First-principles data

DFT (r2SCAN) gives Lu2FeCo3 in P4332 a volume of 15.0 Å³/atom.
r²SCAN+rVV10 gives Ca3Na2Br6Cl2 in R-3m, no. 166 a volume of 31.6 Å³/atom.
r²SCAN+rVV10 gives AlIn3LiP3TeS in Imm2, no. 44 a volume of 24.8 Å³/atom.
Experimentally, FeKO2 (Pbca) has a volume of 15.55 Å³/atom (diffraction). r²SCAN+U gives FeKO2 in Pbca, no. 61 a volume of 15.6 Å³/atom.
r²SCAN+rVV10 predicts that AlCdSbTe in Pmn2_1, no. 31 has a volume of 31.6 Å³/atom.
B3LYP gives ScY2TlK2S6 in C2/m, no. 12 a volume of 26.1 Å³/atom.
DFT (r2SCAN) gives Ta2MgLiS4Cl in P-6c2, no. 188 a volume of 17.4 Å³/atom.
DFT (r2SCAN) predicts that Mn3LiTe4 in P-43m, no. 215 has a volume of 31.0 Å³/atom.
DFT (r2SCAN) gives Hf2Si in I4/mcm, no. 140 a volume of 18.5 Å³/atom.
r²SCAN+rVV10 predicts that FeLi4H6 in R-3c, no. 167 has a volume of 7.6 Å³/atom.
DFT (r2SCAN) predicts that Ca2MgC3O9 in P2_12_12_1, no. 19 has a volume of 12.1 Å³/atom.
r²SCAN+rVV10 gives PdYSi2 in Cmcm, no. 63 a volume of 17.7 Å³/atom.
DFT (r2SCAN) predicts that Ti2Sn8O5 in P21 has a volume of 23.6 Å³/atom.
DFT (r2SCAN) predicts that InAl3As4 in P-43m has a volume of 24.1 Å³/atom.
r²SCANh predicts that inverse perovskite BaLiH3 has a volume of 12.7 Å³/atom.
DFT (r2SCAN) gives Ga2Ni4MnHf in R-3m, no. 166 a volume of 12.9 Å³/atom.
DFT (r2SCAN) predicts that Tc2CaGe2 in C2/m, no. 12 (spin polarization neglected) has a volume of 18.3 Å³/atom.
DFT (r2SCAN) predicts that AgNa5P2 in Pmn2_1, no. 31 has a volume of 22.8 Å³/atom.
DFT (r2SCAN) gives InHg2NaTe4 in I-4, no. 82 a volume of 36.8 Å³/atom.
DFT (r2SCAN) gives Ti4N3 in R-3m, no. 166 a volume of 10.7 Å³/atom.
DFT (r2SCAN) predicts that MoPd2O4 in C2/c, no. 15 has a volume of 12.5 Å³/atom.
DFT (r2SCAN) gives Li3N2 in Immm a volume of 8.1 Å³/atom.
r²SCAN+U gives VMg4O5 in R-3m, no. 166 a volume of 9.5 Å³/atom.
DFT (r2SCAN) predicts that scheelite-type W2SmNaO8 in I-4, no. 82 has a volume of 13.1 Å³/atom.
Experimentally, SF7B (Pnma) has a volume of 13.77 Å³/atom (diffraction). rev-vdW-DF2 gives SF7B in P2_13, no. 198 a volume of 19.2 Å³/atom.
r²SCAN+U gives GaCoO3 in C2/m, no. 12 (spin polarization neglected) a volume of 9.8 Å³/atom.
r²SCAN+rVV10 predicts that K2GeSb2 in Ibam has a volume of 36.4 Å³/atom.
vdW-DF-cx predicts that TaPo2Te3 in Cmcm, no. 63 has a volume of 30.7 Å³/atom.
hybrid DFT (HSE06) gives SrIrO3 in Cmcm a volume of 12.2 Å³/atom.
DFT (r2SCAN) gives Al4PtSrSi2 in P4/mmm, no. 123 a volume of 18.6 Å³/atom.
hybrid DFT (HSE06) gives CaHgO4 in P2_1/c, no. 14 a volume of 13.5 Å³/atom.
As measured, NbRbO3 (P-1) has a volume of 17.24 Å³/atom (diffraction). DFT (r2SCAN) predicts that NbRbO3 in Cc, no. 9 has a volume of 15.5 Å³/atom.